Simulation summary

HSE06 run on GeSiO4 (Cmmm), +1.6% biaxial strain in the (010) plane finished: computed E_gap = 4.82 eV
GW (G0W0 from HSE06) run on 2H-WTe2 (P63/mmc) finished: computed E_gap = 1.24 eV [experiment: WTe2 (1T' monolayer, Pmn21): band gap 0.06 eV (monolayer, film, ARPES)]
HSE06 run on Pb7Si3 (R3m) finished: computed E_gap = 0.00 eV
PBEsol run on CsCaSbBr6 (P312) finished: computed E_gap = 3.07 eV
HSE06 run on Rb2Ga2SiGe (P-6m2), (0001)-plane biaxial strain: +3% finished: computed E_gap = 0.41 eV
HSE12s+SOC run on ordered PbGe0.5Si3.5 (R3m), with the lattice vectors of Sn2GeSi7 finished: computed E_gap = 0.00 eV
rev-vdW-DF2 run on Cd4MgS4Se (R3m), +2.4% biaxial strain in the (11-20) plane finished: computed E_gap = 0.54 eV
r2SCAN-L run on B2 CoGa (Pm-3m), +1% biaxial strain in the (111) plane finished: computed E_gap = 0.00 eV
HSE03 run on In2Ga2N3As (Pmm2), +3.6% (010) biaxial strain, out-of-plane dimension fixed finished: computed E_gap = 0.00 eV
HSE06 run on Sc2AuAl (P4/mmm) finished: computed E_gap = 0.00 eV
HSE06 run on L12 MnNi3, uniaxially strained by -1% along [110] finished: computed E_gap = 0.00 eV [experiment: unstrained MnNi3 (ordered fcc, Pm-3m): band gap 0 eV (metallic, no gap)]
PBEsol0 run on BaLaCuSe3 (Cmcm) finished: computed E_gap = 2.56 eV
HISS+SOC run on PtCuAgSb (F-43m) finished: computed E_gap = 0.00 eV
LDA (VWN) run on Gd3Te2Se (P-3m1) (remark: not the ground state) finished: computed E_gap = 0.00 eV
HSE06 run on TiNi (Pnma) finished: computed E_gap = 0.00 eV [experiment: TiNi (austenite, Pm-3m): band gap 0 eV (metallic, no gap)]
M06-SX run on AgCNTe (Pnnm) finished: computed E_gap = 3.01 eV
HSE12 run on AcLaTl2Se2S2 (P2/m), strained +1.5% in shear between [010] and [100] finished: computed E_gap = 2.78 eV
PBEsol run on IrPtAl2 (Cmme) finished: computed E_gap = 0.00 eV
HSEsol run on Sc9Hf2Zr (Immm), under uniaxial strain of -2.25% in the [010] direction, other dimensions fixed finished: computed E_gap = 0.00 eV
r2SCAN run on Sr2AuN (R-3m) finished: computed E_gap = 0.78 eV
GW (G0W0 from r2SCAN) run on GaBP2 (R3m), +2% biaxial strain in the (0001) plane finished: computed E_gap = 1.53 eV
rVV10 run on 3R-GaSe, strained +3% in shear between [11-20] and [1-100] finished: computed E_gap = 0.30 eV [experiment: unstrained GaSe (R3m): band gap 2.0 eV]
HSE06 run on Al3BP3As (Pmm2), (001)-plane biaxial strain: +1% finished: computed E_gap = 1.49 eV
HSE06 run on BaAlP2O8 (P-3m1) finished: computed E_gap = 0.00 eV